{"formula": "WTi₂Si₆", "sg": "C222", "xc": "GGA-PBEsol", "lowest optical phonon at the zone centre (negative if imaginary) [cm⁻¹]": 122.9}
{"formula": "NaBaAgSnTe3S", "sg": "P1", "xc": "GGA-PBEsol", "remark": "doubtful", "mean electronic relative permittivity": 8.949, "long-wavelength refractive index (mean over directions)": 2.992}
{"formula": "Ba2AlTaO6", "sg": "Fm-3m", "case": "at 5 GPa", "xc": "PET-OMat-S (machine-learned potential)", "volume [Å³/atom]": 13}
{"formula": "WCo", "sg": "Pm3̄m", "case": "same cell size and shape as CoFe", "xc": "DFT-LDA", "net moment [μB/atom]": 0.0}
{"formula": "Sb4Te4Se3S", "sg": "P1", "xc": "GGA-PBEsol", "volume [Å³/atom]": 29}
{"formula": "Ag₃Ni₂Rh", "sg": "P4/mmm", "case": "same cell size and shape as RhNi₂Zn₃", "xc": "r²SCAN", "net moment [μB/atom]": 0.3}
{"formula": "magnesium sesquicarbide", "sg": "C2/m", "case": "+1.5% equibiaxial strain in (100)", "xc": "r²SCAN", "lowest optical phonon at the zone centre (negative if imaginary) [cm⁻¹]": 218.2}
{"formula": "TiZrF₆", "sg": "Fm3̄m", "experiment": "volume = 17.29 Å³/atom (diffraction)", "xc": "r²SCAN", "remark": "not the ground state", "volume [Å³/atom]": 17}
{"formula": "MgY2Rh2", "sg": "Immm", "case": "at 1.5 GPa", "xc": "r²SCAN", "remark": "without LO-TO splitting", "top optical phonon [cm-1]": 322}
{"formula": "LiCa₂O₂Br", "sg": "R3̄m", "xc": "HSE06+BSE", "binding energy of the lowest direct exciton [eV]": 0.534, "energy of the lowest bright exciton [eV]": 4.129, "refractive index at 589 nm with excitons": 1.969}
{"formula": "Mg₃Te₂S", "sg": "Cc", "case": "-0.75% equibiaxial strain in (001)", "xc": "GGA-PBEsol", "static permittivity": 8}
{"formula": "delafossite silver aluminate", "sg": "R3̄m", "experiment": "AgAlO2 (P63/mmc): volume = 11.09 Å³/atom (diffraction)", "xc": "vdW-DF2", "volume [Å³/atom]": 12}
{"formula": "MgAgZn", "sg": "I4mm", "case": "on the lattice of MgRhZn", "xc": "GGA-PBEsol", "resistivity from phonons at 300 K (in the basal plane) [μΩ cm]": 4.160, "resistivity from phonons at 300 K (along c) [μΩ cm]": 5.638, "electron-phonon coupling constant λ": 0.226, "electrons' mean free path at 300 K [nm]": 22.40}
{"formula": "InNaRb₂I₂Cl₂", "sg": "P2/m", "xc": "HSE", "energy of formation [eV/atom]": -1.5}
{"formula": "KSeO₄", "sg": "P1̄", "xc": "HSE", "remark": "without LO-TO splitting", "top optical phonon [cm-1]": 987}
{"formula": "cadmium metastannate", "sg": "P2₁/m", "case": "-2.25% axial strain along [010] at fixed cross-section", "xc": "r²SCAN", "mean distance to the nearest neighbour [Å]": 2.050, "shortest distance from O to its first shell of neighbours [Å]": 2.000, "longest distance from O to its first shell of neighbours [Å]": 2.252}
{"formula": "In₃CuRh₂", "sg": "Cmmm", "xc": "HSE", "volume [Å³/atom]": 17}
{"formula": "PdZr₂P₃", "sg": "P4̄m2", "xc": "r2SCAN+SOC", "density of states within about 0.2 eV of the Fermi level [states/eV per atom]": 0.318}
{"formula": "PdBaO₃", "sg": "P6₃/mmc", "xc": "GGA-PBEsol", "energy of formation [eV/atom]": -1.6}
{"formula": "ScRu2GeP", "sg": "I4mm", "xc": "TM", "energy of formation [eV/atom]": -0.8}
{"formula": "BaSr2O3", "sg": "Immm", "xc": "DD-r2SCANH", "calculated band gap [eV]": 4.9}
{"formula": "AlRu₃Ta₄", "sg": "P4/mmm", "xc": "HSE", "energy of formation [eV/atom]": -0.4}
{"formula": "ScAgPtZn", "sg": "F-43m", "xc": "GGA-PBEsol", "remark": "without LO-TO splitting", "top optical phonon [cm-1]": 239}
{"formula": "PtTa₅", "sg": "Cmmm", "xc": "MACE-MPA-0 (machine-learned potential)", "energy of formation [eV/atom]": -0.2}